When high-temperature hexagonal barium aluminate (+1.5% uniaxial strain along [1-100]) is calculated with r2SCAN+rVV10, the cell volume per atom is 14.8 Å^3/atom. As measured, unstrained BaAl2O4 (P6322) has a volume of 14.82 Å³/atom (diffraction).